Simulation summary

formula	space group	case	functional	mean atomic volume [Å3/atom]	measured
LiPd₂Pt	P4/mmm	-	HSEsol	13.8	-
ordered Mg₀.₅Cd₀.₂₅Zn₀.₂₅O	I-42m	biaxially strained by +2.4% in the (001) plane	r2SCAN+D3(BJ)	12.7	-
sodium ozonide	P2₁	-	MACE-MPA-0 (machine-learned potential)	15.0	NaO3 (Imm2): volume = 13.33 Å³/atom (diffraction)
BaCoIrO6	P312	-	r²SCAN	14.0	-
Ge₂S₂Se₄Sn	P3m1	-	rVV10	23.6	-
anticotunnite dilithium oxide	-	biaxially strained by +1.2% in the (001) plane	r²SCAN	7.7	unstrained Li2O (Fm-3m): volume = 8.26 Å³/atom (diffraction)
Co₃Ni	Pm-3m	under an applied pressure of 3 GPa	HSE06	10.9	-
CSi₃	Imm2	-	PET-OMat-S (machine-learned potential)	15.2	-
ScBiS3	R3c	+0.8% uniaxial strain along [1-100]	r2SCANh	24.0	-
CaTi2O4-type magnesium aluminium oxide	-	-0.5% uniaxial strain parallel to [001]	TM	8.5	unstrained MgAl2O4 (Fd-3m): volume = 9.45 Å³/atom (diffraction)
Ba₂Lu₂O₅	P4/mmm	under an applied pressure of 8 GPa	r2SCAN-L	16.1	-
Al₂Ba₃O₉W	P-3m1	-	r²SCAN	12.4	-
TaW₅	Cmmm	-1.2% uniaxial strain parallel to [001]	r²SCAN	16.1	-
Nb	Im-3m	+2% biaxial strain in the (001) plane	EAM (force field)	18.5	unstrained Nb (Im-3m): volume = 18.56 Å³/atom (diffraction)
Ge₂HgNiY	I-4m2	biaxially strained by +1.5% in the (001) plane	HISS	18.6	-
La2AsTe	R-3m	-1% biaxial strain in the (11-20) plane	r2SCAN+SOC	31.5	-
ordered In₀.₂₅Ga₀.₇₅P₀.₅As₀.₅	P3m1	under an applied pressure of 4 GPa	r2SCAN+D4	21.6	-
Be3Zn2SeTe4	R3m	-2.25% uniaxial strain along [11-20]	SG4	22.9	-
C₂GaSTi₄	P-6m2	-	HSE06	12.9	-
ordered Cs₀.₇₅K₀.₂₅I	Cmmm	-	WC	53.1	-
CGe₅Si₂	Pmm2	-	HSE06	18.8	-
Na2PdF6	P-3m1	-	SevenNet-l3i5 (machine-learned potential)	13.1	-
ordered Cd₀.₇₅Hg₀.₂₅Te	P-4m2	-	PET-OMAD-S (machine-learned potential)	34.4	-
S₄SnV	R3m	-	rVV10	20.5	-
Co₆N	P-31m	-	PBEsol	9.8	-
alpha-oxygen	C2/m	under an applied pressure of 4.5 GPa	BLYP+D3	13.1	-
Fe₆SiZn	P4/mmm	-	HISS	12.7	-
ordered InP₀.₄As₀.₆	R3m	-	r2SCAN+rVV10	27.0	-
CLiSc	F-43m	-2% uniaxial strain parallel to [111]	LDA	11.8	-
M-type lutetium orthotantalate	C2/c	-1% uniaxial strain parallel to [001]	r2SCAN+rVV10	11.7	unstrained LuTaO4 (P2/c): volume = 11.92 Å³/atom (diffraction)
Sc2MoAlGa2	C2/m	-	PET-OMAD-S (machine-learned potential)	17.2	-
RbMgSb	P4/nmm	at 0.5 GPa	LDA	31.3	-